Calculated properties

PET-MAD-S 1.6+D3(BJ) (machine-learned potential) gives Al5C3N [P63mc] a bulk modulus of 159 GPa.
DFT (PBEsol) gives Rb2I3BrF2 [Cmcm] (Amm2 order with 50% unlike pairs) a computed E_gap of 1.03 eV.
DFT-LDA gives Mg₂Al [Cmcm] (remark: doubtful) a DOS within ~0.2 eV of E_F of 0.468 states/eV per atom.
DFT (PBEsol) predicts that CsPbBr3 [P4/mbm] (-3% uniaxial strain along [001]) (remark: doubtful: the result may have an error that comes from the set-up or the analysis) has a conduction-band effective mass of 0.23 mₑ.
Measurements on C22H14 (P-1) at ambient pressure find an optical gap of 1.84 eV (single crystal, 20 K, transmission EELS). SCC-DFTB+LJ (tight binding) predicts that C22H14 [P-1] (at 0.5 GPa) has a computed minimum direct energy gap of 1.349 eV.
HSE06 hybrid DFT predicts that CrInO₄ [P3̄m1] (on the lattice of MoInO4) has a computed E_gap of 3.85 eV.
DFT (PBEsol) gives magnesium metasilicate post-perovskite (-1% biaxial strain in the (001) plane) an optical transition energy (median) of 13.09 eV, an energy relative to the unstrained structure of 2.912 meV/atom and a mean in-plane stress (negative in compression) of -5.330 GPa.
DFT (PBEsol) predicts that CoPd₅ [R32] (-3% biaxial strain in the (0001) plane, other dimensions held) has a total magnetic moment per atom of 0.64 μB/atom.
PET-OMAD-S (machine-learned potential) predicts that Ta₅Cu₃ [P4/mmm] has a G_Hill of 52.94 GPa, a Young's modulus (Voigt–Reuss–Hill average) of 144.8 GPa, a C11 of 287.6 GPa, a C12 of 134.1 GPa, a C13 of 129.4 GPa and a C33 of 275.1 GPa.
HSE06 hybrid DFT gives Mg₃SiO [Pm3̄m] (remark: doubtful: it includes the strain energy of another functional's geometry) a formation energy of -1.06 eV per atom.
SevenNet-0 (machine-learned potential) predicts that Li₃MgMo₂Pd₁₈ [I4mm] has a lowest optical-branch frequency at the BZ center (negative for an imaginary mode) of 31.93 cm^-1.
vdW-DF-C09 predicts that GePtS₂Te₂ [P3̄m1] (on the lattice of GeSnS2Te2) has a DOS within ~0.2 eV of E_F of 0.400 states/eV per atom.
mTASK gives C₄H₁₂CuN₂O₄ [P2₁/c] (at 2 GPa) (remark: doubtful: the run may have ended in a false, metastable or unconverged electronic or spin state) an orientationally averaged effective hole mass (harmonic average) of 5.210 mₑ and a largest on-site spin moment of 0.636 Bohr magnetons.
r2SCAN+D3(BJ) predicts that C₈H₁₂S₄ [P1̄] (at 0.5 GPa) has a volume of 10.5 Å3/atom.
MS2 predicts that YRhH6 [R-3m] has a conduction-band effective mass of 0.60 mₑ.
r2SCAN-L gives Co₈Fe₄SnSi₃ [Pm3̄m] a formation energy of -0.24 eV per atom.